Calculated properties

Formula; Space group; Case; measured; Theory; Remark; Result
hexagonal N5 W3 Zr2; #187; -; -; LDA (VWN); -; D(E) averaged from about 0.2 eV below to about 0.2 eV above E_F 0.298 states/eV per atom
cubic Ir1 P1 Zr1; #216; -; -; r2SCAN; -; electron effective mass 0.19 mₑ
orthorhombic Ga3 N5 Sc2; #44; -; -; PBEsol; -; lowest optical phonon frequency at Γ (imaginary shown as negative) 113.9 cm⁻¹
rhombohedral H6 Pt1 Zn1; #148; -; -; PBEsol; -; bulk modulus B 33 GPa
hexagonal C1 Rh1 V2; #194; -; -; MACE-MPA-0 (machine-learned potential); -; "elastic stiffness constant C44 60.35 GPa; ν_VRH 0.323; longitudinal wave speed c_L in a polycrystal 6.358 km s⁻¹; isotropic aggregate V_S 3.252 km s⁻¹; Θ_D (elastic) 475.1 K"
tetragonal Al1 Cu4 Sc1 Ti1 Zn1; #123; -; -; PET-OMAD-S (machine-learned potential); -; "elastic stiffness constant C44 78.54 GPa; ν_VRH 0.322; longitudinal wave speed c_L in a polycrystal 5.208 km s⁻¹; isotropic aggregate V_S 2.667 km s⁻¹; Θ_D (elastic) 372.4 K"
AuCuAg; P3m1; -; -; PBEsol; -; "direction-averaged ω_p 7.998 eV; Drude plasma frequency for light polarized in the basal plane 8.170 eV; unscreened plasma frequency along c 7.643 eV; ρ_0λ averaged over transport directions 9.079 10⁻¹⁶ Ω m²; ρ_0λ within the basal plane 8.817 10⁻¹⁶ Ω m²; (ρλ)_c 9.653 10⁻¹⁶ Ω m²"
Hf2PdSb3; P-4m2; -; -; HSE06; -; volume per atom 22.0 Å3/atom
CoIr2NiSi2; I-4; -; -; PBEsol; -; "longitudinal wave speed c_L in a polycrystal 5.290 km s⁻¹; isotropic aggregate V_S 2.458 km s⁻¹; Θ_D (elastic) 346.9 K"
rhombohedral Hg3 Se4 Zn1; #160; biaxial ε_∥ = -1%, (11-20) plane; -; Stillinger-Weber (force field); without LO-TO splitting; highest optical phonon frequency at Γ 316 cm⁻¹
tetragonal Nb2 V1 W3; #123; -; -; r2SCAN; -; volume per atom 16.0 Å3/atom
MoPt2-type VPt2; Immm; +1% biaxial strain in the (001) plane; VPt2 (Immm): a = 2.724 Å (X-ray powder diffraction, on the paper's own axes); r2SCAN; -; "lattice constant a 2.747 Å; lattice constant b 3.833 Å; lattice parameter c 8.299 Å; density ρ 16.76 g/cm³; average nearest-neighbor distance 2.691 Å; minimum first-shell distance around Pt 2.681 Å"